Simulation summary

Compound	Space group	Case	experimental value	Theory	Remark	Result
NiAs-type PtSn	P63/mmc	-	melting point = 1549 K (polycrystal, differential thermal analysis)	DFT-PBEsol	-	DOS within ~0.2 eV of EF 0.366 states/eV per atom; mean magnitude of the group velocity on the Fermi surface 9.672 10⁵ m/s; melting point 1405 K
K₂TaNbSe₆	No. 123	-	-	DFT (LDA)	-	DOS within ~0.2 eV of EF 0.441 states/eV per atom; arithmetic mean of the Voigt and Reuss shear moduli 31.92 GPa; Hill Young's modulus EH 83.98 GPa; single-crystal elastic constant C11 148.9 GPa; single-crystal elastic constant C12 39.31 GPa; single-crystal elastic constant C13 39.46 GPa
hexagonal gallium telluride	-	-	-	LDA (VWN)	-	DOS within ~0.2 eV of EF 0.028 states/eV per atom
Ge₂Al₂Te₅	No. 164	biaxially strained by -2.4% in the (0001) plane	-	rev-vdW-DF2	doubtful	DOS within ~0.2 eV of EF 0.146 states/eV per atom
Pb4C3Ge	P-4m2	+3% biaxial strain in the (001) plane	-	DFT-r2SCAN	-	DOS within ~0.2 eV of EF 0.211 states/eV per atom
TaWRu₃Co₃	No. 99	+1.5% (001) biaxial strain, out-of-plane dimension fixed	-	DFT-PBEsol	-	DOS within ~0.2 eV of EF 0.937 states/eV per atom; strain energy per atom 11.20 meV/atom; mean in-plane stress (negative in compression) 9.229 GPa
AlIn₂GaAs₂Bi₂	No. 25	fixed AlIn₂GaAs₂Sb₂ cell	-	PBEsol+D3(BJ)	doubtful	DOS within ~0.2 eV of EF 0.027 states/eV per atom
CoSiC	F-43m	-	-	DFT-PBEsol	-	DOS within ~0.2 eV of EF 0.430 states/eV per atom; mean magnitude of the group velocity on the Fermi surface 5.194 10⁵ m/s
CsCl-type ScRu	-	pressurized to 4 GPa	-	WC	-	DOS within ~0.2 eV of EF 0.853 states/eV per atom; mean magnitude of the group velocity on the Fermi surface 5.511 10⁵ m/s
Zr3Mn	Cmmm	on the lattice of Ti3Mn	-	DFT-PBE	-	DOS within ~0.2 eV of EF 1.077 states/eV per atom; mean magnitude of the group velocity on the Fermi surface 3.503 10⁵ m/s
ZrHf₃Si₂Ge₂	No. 25	pressurized to 12 GPa	-	DFT-r2SCAN	-	DOS within ~0.2 eV of EF 0.372 states/eV per atom
B2 NiSi	Pm-3m	-	-	DFT-PBE	-	DOS within ~0.2 eV of EF 0.324 states/eV per atom
Ag₅CuSn₂	No. 25	-3% (100) biaxial strain, out-of-plane dimension fixed	-	DFT-PBE	-	DOS within ~0.2 eV of EF 0.232 states/eV per atom; strain energy per atom 19.76 meV/atom; mean in-plane stress (negative in compression) -6.327 GPa
LiZn	No. 221	-	-	DFT (LDA)	-	DOS within ~0.2 eV of EF 0.293 states/eV per atom; mean magnitude of the group velocity on the Fermi surface 11.09 10⁵ m/s; energy relative to the Fd-3m phase 81.70 meV/atom
FeB	Pnma	-	ordered moment = 1.1 μB (for Fe, 4 K, magnetisation)	DFT-PBEsol	-	DOS within ~0.2 eV of EF 0.791 states/eV per atom; spin polarisation of the electronic states near the Fermi level -77.54 %; maximum site-projected spin moment 1.161 μB
Heusler TmAu2In	Fm-3m	-	-	DFT-r2SCAN	-	DOS within ~0.2 eV of EF 2.313 states/eV per atom; mean magnitude of the group velocity on the Fermi surface 1.923 10⁵ m/s; spin polarisation of the electronic states near the Fermi level -81.29 %; maximum site-projected spin moment 1.566 μB